rock-salt ZrN in Fm-3m, -1.6% biaxial strain in the (111) plane
functional: AM05
remark: without LO-TO splitting
top optical phonon: 518 cm⁻¹

Ga4P3As in R-3m, #166, keeping the In4P3As lattice
functional: GGA-PBEsol
remark: without LO-TO splitting
top optical phonon: 164 cm⁻¹

Mn-Fe-Sn compound Mn2FeSn in F-43m, #216
functional: HSE
remark: without LO-TO splitting
top optical phonon: 196 cm⁻¹

Sb2Se3 in R-3c
functional: HSE
remark: without LO-TO splitting
top optical phonon: 230 cm⁻¹
observed: Sb2Se3 (Pnma): highest zone-centre phonon 213 cm⁻¹ (at 300 K, by Raman spectroscopy, on a single crystal)

BaSeBr in Immm, -4.5% uniaxial strain along [010]
functional: GGA-PBEsol
remark: without LO-TO splitting
top optical phonon: 264 cm⁻¹

cesium potassium lead fluoride CsKPbF6 in P3m1, #156, ε_biax = -2% in the (0001) plane
functional: r²SCAN
remark: without LO-TO splitting
top optical phonon: 512 cm⁻¹

SnNi4SiO8 in F-43m, #216
functional: GGA-PBEsol
remark: without LO-TO splitting
top optical phonon: 728 cm⁻¹

rubidium magnesium silver telluride RbMgAgTe2 in I-4m2, #119
functional: r²SCAN
remark: without LO-TO splitting
top optical phonon: 251 cm⁻¹

NiAu2In4 in R-3m
functional: HSE
remark: without LO-TO splitting
top optical phonon: 219 cm⁻¹

Ti-Ir-Pt-Fe compound TiIrPtFe in Pmmm, #47
functional: PET-OMat-S (machine-learned potential)
remark: without LO-TO splitting
top optical phonon: 232 cm⁻¹

sodium cesium niobium oxide Na2CsNbO4 in I-42m, #121, ε_biax = -3% in the (001) plane
functional: BLYP+D3(BJ)
remark: without LO-TO splitting
top optical phonon: 799 cm⁻¹

vanadium selenide V2Se in P4/nmm, #129
functional: r2SCAN+D3(BJ)
remark: without LO-TO splitting
top optical phonon: 335 cm⁻¹